First-principles data

Formula; Space group; Case; Method; Remark; Highest zone-center phonon frequency [cm-1]; observed
BCu4P; P4/mmm, No. 123; -; DFT (PBEsol); without LO-TO splitting; 454; -
InSiTe3; P-31m, No. 162; (0001) biaxial strain, ε = +1.6%; rVV10; without LO-TO splitting; 454; -
Ba2CuIr; R3m, No. 160; -; SevenNet-0 (machine-learned potential); without LO-TO splitting; 170; -
BaCuGa; P4/nmm, No. 129; -; MACE-MPA-0 (machine-learned potential); without LO-TO splitting; 165; -
Ag2PbS4Sr; I222, No. 23; keeping the SrAg2GeS4 lattice; DFT (r2SCAN); without LO-TO splitting; 341; -
Al3Hf2W; R-3m, No. 166; -; SG4; without LO-TO splitting; 494; -
SeTe2; P6_3mc, No. 186; [1-100] axis strained uniaxially by +1%; HSE06+D3; without LO-TO splitting; 209; -
Al4CoPt3; R3, No. 146; P = 1.5 GPa; PET-OMat-S (machine-learned potential); without LO-TO splitting; 365; -
CrMo2S2Se4; P3m1, No. 156; -; r²SCAN+rVV10; "not the ground state; doubtful; without LO-TO splitting"; 466; -
As4CaMg5; P-3m1, No. 164; (10-10) biaxial strain, ε = -3%; DFT (PBEsol); without LO-TO splitting; 292; -
IrNbZn; P-6m2, No. 187; -; DFT (PBEsol); without LO-TO splitting; 259; -
Cl6Cu2Si; R3, No. 146; -; HSE06+D3(BJ); without LO-TO splitting; 419; -
AgZn2GaO4; I-42m; -; SevenNet-0 (machine-learned potential); without LO-TO splitting; 601; -
Co2LaPbSi; I4mm, No. 107; -; DFT (r2SCAN); without LO-TO splitting; 395; -
CCuNS; P6_3mc, No. 186; (10-10) biaxial strain, ε = +0.5%; DFT (PBEsol); without LO-TO splitting; 2161; unstrained CCuNS (3-layer polytype, R3m): highest zone-centre phonon = 2173 cm⁻¹ (powder, Raman)
CuIn2; Fm-3m, No. 225; -; DFT (LDA); without LO-TO splitting; 166; -